Mo4SSe5Te2 (No. 156), P3m1 configuration, 4% heteroatomic pairs by PBE0@PBE => calculated Eg (direct) 1.867 eV
WSSe (No. 187), P-6m2 configuration, 5% heteroatomic pairs by GFN1-xTB (tight binding) => total-energy difference E − E(ordered P3m1) 5.196 meV atom⁻¹
Zr3Cu2Zn (No. 227), pressure: 3 GPa by GGA-PBEsol => density of states within about 0.4 eV of the Fermi energy 0.979 states/eV per atom
Ti3NbCo8 (R3m), +3% biaxial strain in the (11-20) plane by GGA-PBEsol (remark: doubtful) => density of states within about 0.4 eV of the Fermi energy 1.522 states/eV per atom
Mo2GaC (No. 194), lattice fixed to that of Nb2GaC by GGA-PBE => density of states within about 0.2 eV of the Fermi energy 0.672 states/eV per atom
Ti2S (No. 164) by GGA-PBE => calculated band gap 0.0 eV; vs measured: Ti2S (Pnnm): band gap = 0 eV (metallic, no gap)
diamond-cubic Ge (No. 227) by Tersoff (force field) => G_Hill 58.05 GPa, polycrystalline Young's modulus (Hill) 138.7 GPa, elastic modulus C11 138.5 GPa, elastic modulus C12 44.42 GPa, elastic modulus C44 66.83 GPa, VRH Poisson's ratio 0.195; vs measured: shear modulus = 56.4 GPa (treated as isotropic solid), Young's modulus = 131.6 GPa (isotropic aggregate from single-crystal data), C11 = 128.9 GPa (single crystal, 300 K), C12 = 47.9 GPa (single crystal, 293 K, ultrasonic), C44 = 67.1 GPa (single crystal, 298 K), Poisson's ratio = 0.207 (isotropic average of measured elastic constants)
PtAuAg2Zn4 (No. 47) by GGA-PBEsol => density ρ 12.08 g/cm3, mean nearest-neighbour (NN) spacing 2.684 Å, lattice parameter a 3.491 Å, b 5.838 Å, unit cell dimension c 5.865 Å, ⟨d⟩ from the Ag site to its 12 NNs 2.794 Å
Ge2SSe (R-3m) by rev-vdW-DF2 => G_Hill 45.27 GPa, polycrystalline Young's modulus (Hill) 108.5 GPa, elastic modulus C11 116.6 GPa, elastic modulus C12 24.71 GPa, elastic modulus C13 38.81 GPa, elastic modulus C33 101.7 GPa
In4B2P3Sb2As (No. 8) by PET-OMAD-S (machine-learned potential) => volume 21 Å^3/atom
Sn2O3 (No. 14) by GGA-PBE => conduction-band effective mass 0.97 mₑ
ScBN2 (P4/mmm) by GGA-PBE => density of states within about 0.2 eV of the Fermi energy 0.170 states/eV per atom, mean magnitude of the group velocity on the Fermi surface 4.584 10⁵ m/s, G_Hill 124.3 GPa, polycrystalline Young's modulus (Hill) 309.0 GPa, elastic modulus C11 431.9 GPa, elastic modulus C12 35.47 GPa
beta-K2SO4-type Ba2SiO4, pressure: 6 GPa by GGA-PBEsol => volume 15 Å^3/atom; vs measured: Ba2SiO4 (Pnma) at ambient pressure: volume = 15.84 Å³/atom (diffraction)
SrAl2TiO6 (P4/mmm) by DFT-LDA (remark: doubtful: it includes the strain energy of another functional's geometry) => formation energy per atom -3.2 eV per atom
NiAs2O6 (No. 162) by MACE-MPA-0 (machine-learned potential) => volume 10 Å^3/atom
ordered Al0.5Ga0.5F3 (No. 148), (0001) in-plane biaxial strain of +1.5% by GGA-PBE => softest optical mode frequency at q = 0 (negative if unstable) 86.21 cm⁻¹, average ε∞ 2.084, zero-frequency electronic refractive index (directional average) 1.444, birefringence (ne − no) 0.000
ordered Ga0.5Al0.5 (No. 8), shear strain of +4.5% between the [001] and [010] directions by r²SCAN => density of states within about 0.2 eV of the Fermi energy 0.363 states/eV per atom
W2Sn2SSe7 (No. 6) by DFT-LDA => density of states within about 0.4 eV of the Fermi energy 0.261 states/eV per atom
anhydrite (CaSO4) (Cmcm), -1.6% biaxial strain in the (001) plane by AM05 => direction-averaged hole mass mh (harmonic mean) 3.279 mₑ
GaAl2As3 (No. 156) by GGA-PBEsol (remark: doubtful) => static dielectric constant κ 13
ordered W0.5Mo0.5S2 (No. 51), pressure: 2 GPa by HSE => calculated band gap 1.1 eV; vs measured: W0.5Mo0.5S2 (alloy, P63/mmc) at ambient pressure: band gap = 1.4 eV (photoluminescence at ambient conditions)
ZrTiSeS3O2, isolated sheet, strained +1% along both in-plane axes by GGA-PBEsol (remark: doubtful) => conduction-band effective mass 0.57 mₑ
Cu4In3ScO8 (No. 10) by r²SCAN => conduction-band effective mass 0.54 mₑ
Al3B5N8 (No. 25), pressure: 0.5 GPa by rev-vdW-DF2 => volume 10 Å^3/atom
GeIn2S2Te2, isolated sheet by GGA-PBEsol => density of states within about 0.2 eV of the Fermi energy 0.231 states/eV per atom
MgNb3 (No. 221) by r²SCAN (remark: doubtful: it includes the strain energy of another functional's geometry) => total energy with respect to the Pm-3n structure 8.460 meV atom⁻¹
CsCl-type TiRu by GGA-PBE => volume 15 Å^3/atom; vs measured: volume = 14.47 Å³/atom (diffraction)
ordered Sn0.5Ge0.5 (No. 166), (0001) in-plane biaxial strain of +2% by r²SCAN => lattice strain Δd/d0 of the (0001) planes -1.016 %
Nd2CuS4 (No. 139) by SevenNet-0 (machine-learned potential) => formation energy per atom -1.4 eV per atom
LiMg2O4 (No. 74) by r²SCAN (remark: doubtful: it includes the strain energy of another functional's geometry) => formation energy per atom -1.7 eV per atom
L11 NiCu (R-3m), -2% biaxial strain in the (0001) plane by WC (remark: doubtful) => density of states within about 0.2 eV of the Fermi energy 0.787 states/eV per atom
In5P4As (I-4m2), -1.5% biaxial strain in the (001) plane by r²SCAN => volume 26 Å^3/atom